Relaxed structures from a DFT study of W on Pb's site in Pb2ZrTiO6 (R3m)

They can include metastable forms and reference structures, such as a clean host or a free molecule. Learned potentials proposed many of the starting structures, and made any amorphous part.

A periodic cell (O36Pb11Ti6WZr6, charge +2, atomic moments summing to 1.8 μB), relaxed in r2SCAN with forces of up to 0.19 eV/Å left:
60
Lattice="5.7339 -6.621 -4.7477 -2.867 8.2762 -4.7477 5.7339 6.621 4.7477" pbc="T T T"
O 4.226 2.423 -7.627
Ti 2.875 1.619 -6.228
O 2.813 3.367 -5.404
O 7.31 5.958 -5.354
O 4.371 0.964 -5.307
O 1.532 5.984 -5.274
O 5.497 -1.676 -5.234
O 4.505 5.638 -5.118
Pb 5.615 3.312 -5.01
Pb 3.012 -1.658 -4.934
Pb 2.915 8.04 -4.742
Zr 5.899 -0.088 -3.971
Zr 2.771 4.827 -3.864
Zr 8.516 4.979 -3.883
O 6.819 4.227 -2.956
O 3.142 -3.114 -2.855
O 4.091 -0.384 -2.901
O 1.131 4.25 -2.856
O 1.445 8.802 -2.912
O 7.236 9.069 -2.875
O 7.185 -1.046 -2.771
O 3.915 3.382 -2.824
O 3.093 6.554 -2.804
O 8.612 6.696 -2.804
O 4.208 9.11 -2.819
O 5.759 1.649 -2.734
Pb -0.044 6.678 -2.552
Pb 5.639 -3.449 -2.532
Pb 8.871 1.619 -2.523
Pb 5.683 6.733 -2.498
W 3.837 1.464 -2.16
Ti 2.815 -1.683 -1.547
Ti 8.556 -1.677 -1.478
Ti 0.083 3.268 -1.486
Ti 5.88 3.363 -1.515
Ti 2.887 8.317 -1.508
O 2.915 0.255 -0.82
O 5.53 5.007 -0.636
O 2.721 9.957 -0.6
O 8.584 -0.005 -0.509
O 4.409 2.397 -0.488
O 10.068 2.415 -0.54
O 1.446 2.649 -0.451
O 7.255 2.723 -0.515
O 1.517 7.339 -0.533
O 7.207 7.429 -0.517
O 4.316 7.582 -0.497
O 4.449 12.439 -0.439
Pb 11.345 -0.005 -0.077
Pb 3.057 5.029 -0.124
Pb 5.586 9.903 -0.03
Zr 2.835 1.652 0.871
Zr 8.584 1.673 0.856
Zr 5.848 6.634 0.888
O 4.187 5.81 1.825
O 7.153 5.545 1.929
O 5.69 8.369 1.934
O 4.159 10.579 1.894
O 3.075 3.311 2.007
Pb 5.593 3.399 2.232

A periodic cell (O36Pb11Ti6WZr6, charge +2), relaxed in DD-RSH-CAM with forces of up to 0.18 eV/Å left:
60
Lattice="5.7339 -6.621 -4.7477 -2.867 8.2762 -4.7477 5.7339 6.621 4.7477" pbc="T T T"
O 4.214 2.346 -7.605
Ti 2.953 1.672 -6.231
O 4.253 0.766 -5.311
O 2.73 3.27 -5.333
O 4.305 5.828 -5.255
O 7.175 5.915 -5.26
Pb 3.251 -1.696 -5.176
O 5.624 -1.673 -5.246
O 1.367 5.823 -5.171
Pb 0.316 3.121 -4.96
Pb 5.942 3.17 -4.721
Pb 8.528 8.196 -4.674
Zr 2.908 5.07 -3.977
Zr 8.693 4.947 -3.916
Zr 5.682 0.041 -3.772
O 1.411 8.92 -2.952
O 2.753 1.159 -2.949
O 7.172 8.896 -2.885
O 4.281 -1.178 -2.799
O 7.178 -0.961 -2.839
O 5.806 1.767 -2.814
O 1.54 3.892 -2.799
O 6.973 4.157 -2.79
O 2.763 6.624 -2.754
O 8.475 6.638 -2.789
O 4.133 8.959 -2.816
O 4.158 3.9 -2.714
Pb 5.859 -3.029 -2.569
Pb 8.918 1.643 -2.577
Pb 5.976 6.59 -2.44
Pb 0.184 6.668 -2.382
W 2.843 2.574 -2.043
Ti 2.89 -2.027 -1.694
Ti 8.627 -1.62 -1.453
Ti -0.025 3.275 -1.532
Ti 5.867 3.334 -1.47
Ti 2.922 8.288 -1.497
O 8.548 -0.013 -0.551
O 4.17 2.381 -0.583
O 7.05 7.499 -0.572
O 1.583 2.353 -0.535
O 5.631 4.95 -0.489
O 1.339 7.451 -0.521
O 2.679 9.891 -0.505
O 4.319 12.43 -0.453
O 6.991 2.474 -0.368
O 9.88 2.492 -0.443
O 4.135 7.44 -0.432
Pb 5.764 0.111 0.007
Pb 3.065 5.353 -0.049
Zr 8.596 1.559 0.819
Zr 5.998 6.582 0.973
Zr 2.838 1.805 1.069
O 4.244 5.762 1.895
O 5.567 8.298 1.948
O 7.184 5.443 2.045
O 2.9 3.398 2.075
O 4.182 10.666 2.06
O 8.591 3.092 2.178
Pb 5.705 3.493 2.293

A periodic cell (O36Pb11Ti6WZr6, charge -4), relaxed in DD-RSH-CAM with forces of up to 0.18 eV/Å left:
60
Lattice="5.7339 -6.621 -4.7477 -2.867 8.2762 -4.7477 5.7339 6.621 4.7477" pbc="T T T"
O 4.234 2.573 -7.642
Ti 2.829 1.616 -6.228
O 4.338 0.903 -5.427
O 7.213 5.796 -5.37
O 5.578 -1.622 -5.331
O 2.976 3.325 -5.328
O 1.399 5.784 -5.252
O 4.407 5.774 -5.349
Pb 5.57 3.293 -4.852
Zr 2.76 4.959 -3.881
Zr 8.528 5.011 -3.872
Zr 5.798 -0.046 -3.823
O 4.004 -0.765 -3.063
O 5.501 1.853 -3.052
O 4.436 4.277 -2.964
O 7.272 -0.899 -2.854
O 8.653 6.784 -2.888
O 7.303 9.136 -2.867
O 1.298 4.087 -2.82
O 7.081 4.189 -2.828
O 2.926 6.59 -2.71
O 1.505 9.006 -2.743
Pb 6.066 -3.545 -2.558
Pb 8.886 1.664 -2.472
Pb 5.437 6.394 -2.477
O 4.309 9.172 -2.544
Pb 0.043 6.695 -2.316
W 4.061 0.93 -1.803
Ti 2.921 -1.66 -1.611
Ti 8.677 -1.68 -1.553
Ti 5.738 3.269 -1.572
Ti 0.074 3.304 -1.506
Ti 2.879 8.342 -1.434
O 4.024 2.689 -0.661
O 8.785 -0.007 -0.64
O 2.574 0.081 -0.599
O 9.896 2.597 -0.587
O 5.574 5.083 -0.569
O 4.286 12.192 -0.594
O 7.065 2.418 -0.486
O 1.399 7.422 -0.525
O 7.235 7.492 -0.486
O 1.186 2.564 -0.366
O 4.242 7.468 -0.445
O 2.81 9.843 -0.405
Pb 5.967 -0.053 -0.243
Pb 8.725 4.73 -0.144
Pb 3.045 4.96 -0.083
Pb 5.537 10.156 -0.12
Pb 0.147 0.11 -0.022
Zr 3.055 1.589 0.81
Zr 5.819 6.678 0.841
Zr 8.558 1.54 0.894
O 2.833 3.388 1.849
O 8.582 3.36 1.767
O 4.228 5.711 1.814
O 4.315 10.701 1.831
O 7.05 5.546 1.919
O 5.554 8.318 2.027
Pb 5.902 3.482 2.255
